In the lab, undoped Li2GeO3 (Cmc21) shows an optical gap of 6.0 eV. Calculations on silicon on the germanium site in Li2GeO3 (lithium metagermanate) in Cmc21 (on 1 of 6 sublattice sites) with r²SCAN yield a calculated maximum gap around the Fermi energy of 4.604 eV and a calculated highest occupied to lowest unoccupied eigenvalue gap of 4.604 eV.